compound & symmetry & case & theory & remark & volume [Å³/atom] & experiment \\
\hline
tetragonal Zn2OS & I-42d & (100) plane strained biaxially by -2.4% & r2SCAN & - & 15.0 & - \\
Nb4Ru3Al & P4/mmm & - & r2SCAN & - & 16.2 & - \\
rhombohedral SrBi2ZrO6 & R3 & - & AM05 & - & 15.7 & - \\
orthorhombic Ag3Sn & Pmm2 & - & r2SCAN & - & 19.1 & Ag3Sn (Pmmn): volume 18.49 Å³/atom (diffraction) \\
tetradymite-type Sb2SeTe2 & R-3m & at 3 GPa & PBEsol+D3(BJ)-ATM & - & 26.9 & Sb2SeTe2 (R-3m) at ambient pressure: volume 30.32 Å³/atom (302 K, diffraction) \\
Zr2P2O & C2/m & -1% biaxial strain in the (100) plane & HISS+SOC & - & 18.5 & - \\
rhombohedral ordered In0.75Al0.25N & R-3m & - & PET-MAD-S 1.6 (machine-learned potential) & - & 11.5 & - \\
trigonal TiPtS2Se2 & P3m1 & uniaxially strained by -2% along [1-100] & rVV10 & - & 21.1 & - \\
hexagonal Hf2Mn2Al3 & P6/mmm & - & r2SCAN & not the ground state & 17.1 & - \\
tetragonal CaAgSi3 & I4mm & - & r2SCAN & - & 18.7 & - \\
PbSnSSe & R3m & at 0.5 GPa & PET-OMAD-S (machine-learned potential) & - & 25.8 & - \\
tetragonal ordered Mg0.5Cd0.5GeBi2 & I-4 & - & PET-OMat-S (machine-learned potential) & - & 36.2 & - \\
tetragonal RuNi2Al3 & P4/mmm & - & MS-PBEl & - & 12.4 & - \\
rhombohedral ordered GeS0.4Se0.6 & R-3m & - & PBEsol & - & 20.5 & - \\
TeBr3 & Cm & at 1 GPa & SCAN+rVV10 & - & 31.7 & - \\
monoclinic ordered Cs0.5K0.5HS & Pm & (100) plane strained biaxially by +2% & PET-OMat-S (machine-learned potential) & - & 29.6 & - \\
rhombohedral La2CoGa & R3m & - & PBEsol & - & 22.9 & - \\
tetragonal BaGa2Te4 & P4/nbm & - & PET-OMAD-S (machine-learned potential) & - & 33.5 & - \\
AlB2-type ScB2 & P6/mmm & (0001) plane strained biaxially by +0.8% & HSE12s & - & 10.1 & unstrained ScB2 (P6/mmm): volume 10.08 Å³/atom (diffraction) \\
InGaTe2 & R3m & - & HSE06+D3(BJ) & - & 31.1 & - \\
rhombohedral Ni5AuSn6 & R-3 & at p = 4 GPa & PET-OMat-S (machine-learned potential) & - & 17.8 & - \\
orthorhombic YPd & Cmcm & - & SCAN+rVV10 & - & 21.9 & - \\
trigonal Li3YP2 & P-3m1 & - & r2SCAN & - & 16.0 & - \\
Lu2TeH4 & R-3m & - & MACE-MPA-0 (machine-learned potential) & - & 12.5 & - \\
Ga5AlN4P2 & P3m1 & - & HSE06 & - & 13.9 & - \\
hexagonal ZnO & P63mc & - & PBEsol & - & 11.8 & - \\
HfZr2Ag & P4/mmm & - & HISS & - & 21.7 & - \\
Ta4Nb4Ni3Pd & I4mm & - & MACE-MPA-0 (machine-learned potential) & - & 16.1 & - \\
trigonal Cu2GaAl2 & P-3m1 & - & PBEsol & - & 14.5 & - \\
rhombohedral SrYB2O6 & R-3 & - & WC & - & 13.2 & - \\
monoclinic Zn2Ge2P3Bi & C2 & - & PET-OMAD-S (machine-learned potential) & - & 22.0 & - \\
rhombohedral YSc2N & R-3m & - & PBEsol & - & 19.0 & - \\